First-principles data

* galena (PbS) [Fm-3m]: r2SCAN0 lattice constant a 5.956 Å; vs observed: a = 5.936 Å (cubic, 299 K)
* Pd2ZrGa [#225]: revPBE+D3 lattice constant a 6.343 Å; vs observed: a = 6.375 Å (polycrystal, powder XRD)
* AlVTe2O8 [#14]: DFT (PBE) lattice constant a 8.330 Å, lattice constant b 4.891 Å, lattice constant c 17.826 Å, cell angle β 112.34 degrees; vs observed: a = 7.935 Å (298 K, X-ray diffraction, on the paper's own axes)
* pyrochlore Y2Ti2O7 [Fd-3m]: SCAN lattice constant a 10.084 Å; vs observed: a = 10.097 Å (303 K, powder XRD)